Within PET-MAD-S 1.6 (machine-learned potential), ordered Mg0.4Zn0.6O [R3m] ((11-20) in-plane biaxial strain of -1.5%) is found to have a strain energy of 3.788 meV/atom and a direction-averaged in-plane stress σip (positive for tension) of -3.350 GPa.

Within r2SCAN, ordered In0.5Ga0.5N [P-6m2] is found to have a calculated band gap of 0.25 eV. As measured, In0.5Ga0.5N (alloy, wurtzite, P63mc) has a band gap of 1.75 eV (film, 295 K, optical absorption).